Calculated properties

1. Hf5ZrO6 (space group P-6), +3% shear, axes [1-100] and [0001]: DFT-PBEsol (remark: without LO-TO splitting) ω_max(Γ) 556 cm^-1
2. β-Al2TiO5 (space group Cmcm), +2.4% uniaxial strain along [010], other dimensions held: DFT-PBEsol (remark: without LO-TO splitting) ω_max(Γ) 839 cm^-1
3. STO (SrTiO3) (space group R-3): DFT-PBEsol (remark: without LO-TO splitting) ω_max(Γ) 689 cm^-1 [expt.: SrTiO3 (cubic perovskite, Pm-3m): highest zone-centre phonon 546.1 cm⁻¹ (single crystal, 300 K, FTIR reflectivity)]
4. CaLaNiCu (space group Amm2): PET-OMAD-S (machine-learned potential) (remark: doubtful: it relaxed to a cell whose proportions differ from the given one's by over 8%; without LO-TO splitting) ω_max(Γ) 204 cm^-1
5. Zr2CuZn (space group P4/mmm), lattice parameters set to Zr2AuZn values: DFT-r2SCAN (remark: without LO-TO splitting) ω_max(Γ) 152 cm^-1
6. BaHgSe2 (space group Amm2): PET-MAD-S 1.6 (machine-learned potential) (remark: without LO-TO splitting) ω_max(Γ) 232 cm^-1
7. A15 trichromium silicide, ε_biax = -3% in the (111) plane, all other strains zero: DFT-PBEsol (remark: without LO-TO splitting) ω_max(Γ) 476 cm^-1
8. blue gold (AuIn2), under uniaxial strain of -0.8% in the [111] direction: DFT-PBEsol (remark: without LO-TO splitting) ω_max(Γ) 122 cm^-1
9. CdPb3S3Se (space group R3m), on the lattice of MgPb3S3Se: DFT-HSE06 (remark: without LO-TO splitting) ω_max(Γ) 251 cm^-1
10. B2NP (space group P-4m2), ε_biax = +2.4% in the (110) plane: DFT-PBEsol (remark: without LO-TO splitting) ω_max(Γ) 940 cm^-1
11. Li2O (space group Fm-3m), +0.8% biaxial strain in the (110) plane: DFT-r2SCAN (remark: without LO-TO splitting) ω_max(Γ) 543 cm^-1 [expt.: unstrained Li2O (antifluorite, Fm-3m): highest zone-centre phonon 520 cm⁻¹ (powder, Raman spectroscopy)]
12. Cu2Zn3O5 (space group R3m): DFT-PBEsol (remark: without LO-TO splitting) ω_max(Γ) 505 cm^-1
13. MgHgSi2As3P (space group P1): DFT-PBEsol (remark: without LO-TO splitting) ω_max(Γ) 451 cm^-1
14. WFe4 (space group I4/mmm): DFT-PBEsol (remark: without LO-TO splitting) ω_max(Γ) 304 cm^-1
15. Hf2CO (space group P4/mmm): MACE-MPA-0 (machine-learned potential) (remark: without LO-TO splitting) ω_max(Γ) 457 cm^-1
16. Ni5Al3 (space group Cmmm), ε_biax = -1% in the (100) plane: EAM (force field) (remark: without LO-TO splitting) ω_max(Γ) 417 cm^-1
17. Li4Se3S (space group P3m1), +5.4% shear, axes [0001] and [11-20]: DFT (LDA) (remark: without LO-TO splitting) ω_max(Γ) 364 cm^-1
18. CaMo2O4 (space group I41/amd), +3.6% uniaxial deformation along [100], cell otherwise fixed: DFT-r2SCAN (remark: without LO-TO splitting) ω_max(Γ) 569 cm^-1
19. In4PAsSb2 (space group Pmm2), 6 GPa: PET-OMat-S (machine-learned potential) (remark: without LO-TO splitting) ω_max(Γ) 311 cm^-1
20. Al2Cu2S2TeSe (space group Cm): MACE-MPA-0 (machine-learned potential) (remark: without LO-TO splitting) ω_max(Γ) 361 cm^-1
21. Cs3K2AuSb2 (space group R-3m), +2.4% biaxial strain in the (0001) plane, other dimensions held: DFT-r2SCAN (remark: without LO-TO splitting) ω_max(Γ) 160 cm^-1
22. Sr2ThLi2Se5 (space group C2/m): SevenNet-l3i5 (machine-learned potential) (remark: without LO-TO splitting) ω_max(Γ) 335 cm^-1
23. In3AlS6 (space group Cm), 2 GPa: PET-OMat-S+D3(BJ) (machine-learned potential) (remark: without LO-TO splitting) ω_max(Γ) 540 cm^-1
24. Sc4O4I3Br (space group Cm): SevenNet-0+D3(BJ) (machine-learned potential) (remark: without LO-TO splitting) ω_max(Γ) 511 cm^-1